Simulation summary

Cs2Hg2S3 (C2/m) by B1WC → calculated minimum direct band gap 1.518 eV
C4H12P10S8 (P-1), at 2 gigapascals by rVV10 → calculated minimum direct band gap 0.595 eV
Li2Ga2Se3Te (C2) by PBEsol+D3(BJ) → calculated minimum direct band gap 2.063 eV
Sc6SeTe8 (P3m1), -1% biaxial strain parallel to (0001) by HSE06 → calculated minimum direct band gap 1.758 eV
K3TeO4F (P-43m) by PBEsol → calculated minimum direct band gap 3.002 eV
Ag5PO4Te (P4/nmm) by BEEF-vdW → calculated minimum direct band gap 0.824 eV
CsBiCl6 (R-3m) by PBE0 → calculated minimum direct band gap 2.711 eV
NaBaOH (P4/nmm) by r2SCAN → calculated minimum direct band gap 2.611 eV
C4H6N4O3S2 (P-1), at 1 gigapascals by r2SCAN+D3(BJ) → calculated minimum direct band gap 3.562 eV
Cs2PtI6 (Fm-3m), (111) plane strained biaxially by +1.5%, remaining dimensions unchanged by optB88-vdW (remark: doubtful: the gap is so narrow that the bands may be crossed or inverted) → calculated minimum direct band gap 0.185 eV [experiment: unstrained Cs2PtI6 (Fm-3m): optical gap = 1.3 eV (powder, UV-vis-NIR with integrating sphere)]
Ba3SrNb2O9 (P63/mmc) by PBEsol → calculated minimum direct band gap 3.491 eV
Sc2CI2 (P-3m1), -1.5% biaxial strain in the (0001) plane, other dimensions held by M06-SX → calculated minimum direct band gap 2.109 eV
BaSrCa2Bi2O (I4mm), cell parameters taken from BaSrCa2Sb2O by DSH → calculated minimum direct band gap 1.068 eV
Be2Cd3SSe4 (I-4m2) by B3PW91 → calculated minimum direct band gap 2.286 eV
C6H14O5 (C2), at 3 gigapascals by HSE06+D3(BJ) → calculated minimum direct band gap 7.950 eV, m_h* (harmonic average over directions) 1.884 m_0
Ba2AlNbO6 (Fm-3m), -1% biaxial strain parallel to (111) by DD-r2SCANH → calculated minimum direct band gap 5.271 eV
CClN (Pmmn), at 4.5 GPa by DD-r2SCANH → calculated minimum direct band gap 8.927 eV
Sr2In2O2S3 (C2/m) by r2SCAN → calculated minimum direct band gap 2.419 eV
C3H3IN2O3 (P21/m), at 1.5 gigapascals by HSE06+D3(BJ) → calculated minimum direct band gap 3.670 eV
RbMgBiCl6 (P312), at 3 gigapascals by r2SCAN → calculated minimum direct band gap 4.385 eV
CB4Cl6O (R3m) by DD-r2SCANH → calculated minimum direct band gap 7.630 eV
CdC2N2S2 (C2/c), on the lattice of CaC2N2S2 by HSE06 → calculated minimum direct band gap 2.850 eV, m_h* (harmonic average over directions) 1.411 m_0
TiBr2Cl (Amm2), (100) plane strained biaxially by +1%, remaining dimensions unchanged by r2SCAN+D3(BJ) → calculated minimum direct band gap 0.478 eV
GaSbSe (Cm) by SCAN0 → calculated minimum direct band gap 2.812 eV
In7Te10 (R32), at 4.5 gigapascals by CAM-B3LYP → calculated minimum direct band gap 4.292 eV
NiAs-type MgTe, uniaxially strained by +2% along [11-20], zero transverse strain by r2SCAN → calculated minimum direct band gap 2.486 eV [experiment: unstrained MgTe (F-43m): band gap = 3.6 eV]
Sr3MoO6 (C2/m), at 5 gigapascals by evGW@r2SCAN → calculated minimum direct band gap 4.875 eV, median optical excitation energy 10.30 eV
scheelite-type YVO4, at 3 gigapascals by r2SCAN0 → calculated minimum direct band gap 5.560 eV [experiment: YVO4 (zircon, I41/amd) at ambient pressure: band gap = 3.8 eV (single crystal, optical absorption and reflectance)]
M-type LuTaO4 (C2/c) by MGGAC → calculated minimum direct band gap 4.875 eV
Rb2Pb2AsP (R3m), cell parameters taken from Cs2Pb2AsP by GW (G0W0@PBE) → calculated minimum direct band gap 0.730 eV
Sn2Nb2O7 (C2/m) by HSE06 → calculated minimum direct band gap 2.704 eV
Ba2CaO3 (P-3m1) by LDA → calculated minimum direct band gap 2.283 eV